Calculations on AgPt [R3̄m, rhombohedral] (at the lattice parameters of PtPd) with EAM (force field) yield a min. optical phonon freq. at Γ (imag. as negative) of 89.59 cm^-1. Calculations on W₃Ge₅As [C2, monoclinic] with DFT (r2SCAN) yield a min. optical phonon freq. at Γ (imag. as negative) of 97.48 cm^-1. With PET-OMat-S (machine-learned potential), we obtain for PdNiTi₂ [P4mm, tetragonal] a GH of 50.10 GPa, a Hill Young's modulus EH of 133.4 GPa, a C11 of 163.7 GPa, a C12 of 111.3 GPa, a C13 of 110.2 GPa and a C33 of 199.4 GPa. Calculations on Ga₂SrGe₂O₈ [P3̄, trigonal] with SevenNet-l3i5 (machine-learned potential) yield a C44 of 24.18 GPa, a maximum phonon frequency at Γ (simulation cell) of 960.8 cm^-1, a ν_VRH of 0.332, a speed of sound (longitudinal, polycrystalline) of 5.403 km s⁻¹, a transverse elastic wave velocity in the polycrystal of 2.708 km s⁻¹ and a ΘD (elastic) of 360.7 K. Calculations on wolframite-type WZnO₄ with hybrid DFT (HSE06) yield a calculated lowest direct band-gap energy E_dir of 4.555 eV. With DFT (PBEsol), we obtain for Ba2CaO3 [Immm] a min. optical phonon freq. at Γ (imag. as negative) of -101.0 cm^-1. With HSE03, we obtain for AlNiCo₂ [P4/mmm, tetragonal] a mean atomic volume of 11.7 Å³ per atom. Calculations on B₂PAs [I4̄2d, tetragonal] (-0.8% equibiaxial strain in (100)) with DFT (PBEsol) yield a strain energy of 1.830 meV atom⁻¹ and a direction-averaged in-plane stress σip (positive for tension) of -2.885 GPa. Calculations on Al₆AuSi₂ [P6̄2m, hexagonal] with MACE-MPA-0 (machine-learned potential) yield a ΔHf of -0.04 eV per atom. Calculations on PbHfSr₄O₈ [P2/m, monoclinic] with GW (G₀W₀@PBEsol) yield a calculated lowest direct band-gap energy E_dir of 3.142 eV. Calculations on ZrVS4 [P2/m] with BEEF-vdW (remark: doubtful: it relaxed to a cell whose proportions differ from the given one's by over 8%) yield a net spin moment of 0.17 μB per atom. With MACE-MPA-0 (machine-learned potential), we obtain for GeSi₅C₂ [Amm2, orthorhombic] (under an applied pressure of 1.5 GPa) (remark: doubtful: it relaxed to a cell whose proportions differ from the given one's by over 8%; without LO-TO splitting) a highest phonon wavenumber at q = 0 (without LO–TO splitting) of 587 cm^-1. With DFT (r2SCAN), we obtain for NbLaSr₂O₆ [R3̄, rhombohedral] a mean atomic volume of 15.2 Å³ per atom. With DFT (PBEsol), we obtain for Sc₂Sr₃O₆ [I4/mmm, tetragonal] (+1.2% equibiaxial strain in (001)) a static dielectric constant of 40.6. Calculations on SrMgO4 [C2] with MACE-MPA-0 (machine-learned potential) yield a mean atomic volume of 12.7 Å³ per atom. With DFT (PBEsol), we obtain for CrV₄ [I4/m, tetragonal] a mean atomic volume of 12.5 Å³ per atom. With DFT (r2SCAN), we obtain for paramontroseite VO₂ (-1% equibiaxial strain in (001)) a mean atomic volume of 10.4 Å³ per atom. In experiments on unstrained VO2 (Pnma), the volume is 11.21 Å³/atom (diffraction). With hybrid DFT (HSE06), we obtain for CaCuO2 [P4/mmm] a mean atomic volume of 11.7 Å³ per atom. With PET-OMat-S+D3(BJ) (machine-learned potential), we obtain for GaAl₇P₃As₄Sb [Pm, monoclinic] a speed of sound (longitudinal, polycrystalline) of 5.948 km s⁻¹, a transverse elastic wave velocity in the polycrystal of 3.321 km s⁻¹ and a ΘD (elastic) of 389.9 K. With DFT (r2SCAN), we obtain for MoSi2 [P4/mmm] a min. optical phonon freq. at Γ (imag. as negative) of 208.6 cm^-1. With DFT (LDA), we obtain for Ga4PAs2Sb [P-42m] a C33 of 113.8 GPa, a C44 of 53.69 GPa, a ν_VRH of 0.259, a theoretical Vickers hardness (Hv, empirical model) of 6.407 GPa, a speed of sound (longitudinal, polycrystalline) of 4.983 km s⁻¹ and a transverse elastic wave velocity in the polycrystal of 2.843 km s⁻¹. Calculations on Ru₃Ta [P6₃/mmc, hexagonal] with DFT (r2SCAN) (remark: without LO-TO splitting) yield a highest phonon wavenumber at q = 0 (without LO–TO splitting) of 232 cm^-1. With hybrid DFT (HSE06), we obtain for SnGeSTe [R3m, rhombohedral] ((0001) plane strained biaxially by +2.4%, remaining dimensions unchanged) (remark: doubtful: the k-points may have missed a band edge, or a crossing of bands) a calculated lowest direct band-gap energy E_dir of 0.495 eV. Calculations on In₃Ru [P4₂/mnm, tetragonal] (+1.2% equibiaxial strain in (110)) with PET-OMat-S (machine-learned potential) yield a κl,avg (300 K) of 2.979 W/m-K, a κ_lat ⊥ c at room temperature of 3.144 W/m-K, a lattice contribution to the c-axis thermal conductivity at room temperature of 2.650 W/m-K and an average lattice thermal conductivity of the isotopically pure crystal at room temperature of 2.989 W/m-K. When unstrained In3Ru (P42/mnm) is measured, the thermal conductivity is 2 W/(m K) (polycrystal, 290 K, steady state). When unstrained In3Ru (P42/mnm) is measured, the thermal conductivity is 5.5 W/(m K) (300 K, less the electrons' part, lattice part). Calculations on Ir₃Cu [Cmmm, orthorhombic] (uniaxial strain ∥ [100]: -1.2%) with hybrid DFT (HSE06) yield a mean atomic volume of 13.6 Å³ per atom. With DFT (r2SCAN), we obtain for In5PSb4 [R3m] (-1.5% biaxial strain in the (0001) plane) a mean atomic volume of 32.6 Å³ per atom. With DFT (PBEsol), we obtain for Ta₂Cr₂C₃ [C2/m, monoclinic] (+3% equibiaxial strain in (010)) a mean atomic volume of 11.1 Å³ per atom. With DFT (PBEsol), we obtain for Zn₄CuIr₂ [Cmmm, orthorhombic] (at the lattice parameters of Ir₂AuZn₄) a calculated electronic band gap of 0.00 eV. Calculations on beta-cristobalite SiO₂ [I4̄2d, tetragonal] (uniaxial strain ∥ [110]: -2%) with DFT (r2SCAN) (remark: without LO-TO splitting) yield a highest phonon wavenumber at q = 0 (without LO–TO splitting) of 1130 cm^-1. As measured, unstrained SiO2 (P42/mnm) has a highest zone-centre phonon of 966.2 cm⁻¹ (Raman). Calculations on Ag₂SrS₂ [I4/mmm, tetragonal] with DFT (PBEsol) yield a mean atomic volume of 20.5 Å³ per atom. With r²SCAN+D3(BJ)-ATM, we obtain for Ag₂Na₄Br₃Cl₃ [Amm2, orthorhombic] a calculated electronic band gap of 2.41 eV. With DFT (r2SCAN), we obtain for Al₂In₄AsSb₅ [P3m1, trigonal] (+2% equibiaxial strain in (0001)) a strain perpendicular to the (0001) plane of -1.157 %.